Computed values

When PbSnW6 (No. 200) is calculated with r2SCAN+rVV10 (remark: doubtful: it includes the strain energy of another functional's geometry), the enthalpy of formation is 0.59 eV atom⁻¹.

We ran HSE06 on ordered CuGa0.5Al0.5S2 (No. 1) and found that its enthalpy of formation is -0.79 eV atom⁻¹.

When AlTiN2 (No. 166) is calculated with PBEsol, the enthalpy of formation is -1.56 eV atom⁻¹.

We ran MACE-MPA-0 (machine-learned potential) on Ti4CuNi2Pt (No. 99) and found that its enthalpy of formation is -0.42 eV atom⁻¹.

When Ga2Mo3 (No. 127) is calculated with PET-OMat-S (machine-learned potential), the enthalpy of formation is 0.07 eV atom⁻¹.

We ran PBEsol on V2Al (I4/mcm) and found that its enthalpy of formation is 0.09 eV atom⁻¹.

When SnPb2MgS4 (No. 12) is calculated with PET-OMat-S (machine-learned potential), the enthalpy of formation is -0.70 eV atom⁻¹.

When HgCa2O2I2 (No. 12) is calculated with MS2 (remark: doubtful: it includes the strain energy of another functional's geometry), the enthalpy of formation is -1.87 eV atom⁻¹.

We ran AM05 on ordered NiVSi1.5Ge0.5 (No. 99) and found that its enthalpy of formation is -0.34 eV atom⁻¹.

We ran HSE06 on Mo4AuGeC2 (P-6m2) and found that its enthalpy of formation is -0.01 eV atom⁻¹.

We ran MACE-MPA-0 (machine-learned potential) on AlCu3Co4 (No. 8) and found that its enthalpy of formation is -0.02 eV atom⁻¹.

When ordered TaSe4I0.5Cl0.5 (No. 1) is calculated with LDA (remark: doubtful: it includes the strain energy of another functional's geometry), the enthalpy of formation is -0.56 eV atom⁻¹.

When AlPt2 (No. 194) is calculated with r2SCAN+SOC, the enthalpy of formation is -0.80 eV atom⁻¹. When AlPt2 (Pmma) is measured, the formation enthalpy is -264 kJ/mol (quoted from the de Boer 1988 and Pretorius 1991 compilations).

When Fe6Sm2Si3 (No. 38) is calculated with PBE, the enthalpy of formation is -0.34 eV atom⁻¹.

We ran PET-OMat-S (machine-learned potential) on Cu3CoHf4 (No. 25) and found that its enthalpy of formation is -0.21 eV atom⁻¹.

We ran r2SCAN+rVV10 on Y4CuO7 (C2/m) and found that its enthalpy of formation is -3.36 eV atom⁻¹.

When Cd3Au2Y3 (No. 189) is calculated with SG4, the enthalpy of formation is -0.59 eV atom⁻¹.

We ran SOGGA11 on CuSnAgIn (Pmm2) and found that its enthalpy of formation is 0.03 eV atom⁻¹.

When Cu2SrO3 (No. 59) is calculated with LDA (remark: doubtful: it includes the strain energy of another functional's geometry), the enthalpy of formation is -1.62 eV atom⁻¹.

We ran SevenNet-0 (machine-learned potential) on ordered Al0.125Sc0.875N (No. 166) and found that its enthalpy of formation is -1.84 eV atom⁻¹.

We ran LDA on Pt2FeCo (Imm2) (remark: doubtful: it includes the strain energy of another functional's geometry) and found that its enthalpy of formation is 0.03 eV atom⁻¹.

When Sc2Sn3Se6 (No. 162) is calculated with MACE-MPA-0 (machine-learned potential), the enthalpy of formation is -0.96 eV atom⁻¹.

We ran r2SCAN on UGd6O12 (No. 148) and found that its enthalpy of formation is -3.79 eV atom⁻¹.

When Li2CsAsO4 (No. 121) is calculated with HSE06, the enthalpy of formation is -1.77 eV atom⁻¹.